Simulation summary

Calculations on GdTl4SbTe2 (I4/mcm) with r²SCAN yield an E_f of -0.54 eV atom⁻¹.
Calculations on CeRu3B2 (#191) with GGA-PBE yield a V/N of 13.3 Å3/atom. As measured, it has a volume of 13.19 Å³/atom (diffraction).
Calculations on LaZn4 (I4/mmm) with GGA-PBE yield a total magnetic moment per atom of 0.00 μ_B/atom.
With r²SCAN+U, we obtain for Cs3FeO4 (Pnma) a V/N of 22.3 Å3/atom.
Calculations on tetragonal spinel magnesium manganite with HSE yield a computed minimum direct energy gap of 3.33 eV.
With r²SCAN+rVV10, we obtain for Ti2Ta3HgF2 (Cm) a V/N of 15.8 Å3/atom.
Calculations on Mn3CN (C2/m) with r²SCAN yield a calculated density of 6.17 g/cm^3, an E_coh of 4.69 eV atom⁻¹ and a total density of states (TDOS) at E_F of 0.276 per eV per atom.
Calculations on Sc3W15Au2 (#123) with GGA-PBE yield a calculated density of 16.08 g/cm^3, a decomposition energy (negative if stable) of 48 meV atom⁻¹, an E_coh of 7.35 eV atom⁻¹ and a total density of states (TDOS) at E_F of 0.55 per eV per atom.
With r²SCAN+U+rVV10, we obtain for NiInCl3 (#140) a V/N of 22.1 Å3/atom.
With GGA-PBE, we obtain for Ce2OsIr3Si4 (P-4m2) a maximum on-site magnetic moment of 0.52 μB, a magnetic polarization J of 0.08 T, an absolute spin polarisation at the Fermi level of 38 % and a magnetic energy difference ΔE = E_other − E_FM (lowest-energy other order) of 4.8 meV per magnetic atom.
Calculations on aluminium phosphide (#220) with r²SCAN yield a computed minimum direct energy gap of 1.38 eV. When AlP (F-43m) is measured, the smallest direct gap is 3.6 eV (298 K, at zone centre).
Calculations on LiCa3 (#123) with r²SCAN yield a total magnetic moment per atom of 0.00 μ_B/atom.